Ta$_2$CuCS$_2$ (space group P3m1, trigonal) / HSE / V/N 14.6 A^3/atom
magnesium cadmium copper oxide (MgCd$_2$Cu$_2$O$_5$) (space group Cm, monoclinic) / HISS (remark: not the ground state) / V/N 12.4 A^3/atom
Bi$_2$Sb$_4$SeTe$_8$ (space group Cm, monoclinic), +2.4% biaxial strain in the (001) plane / rev-vdW-DF2 / V/N 33.5 A^3/atom
hexagonal ZnSe, +1.5% uniaxial strain along [11-20] / Stillinger-Weber (force field) / V/N 22.9 A^3/atom [expt.: unstrained ZnSe (P63mc): volume = 22.39 Å³/atom (diffraction)]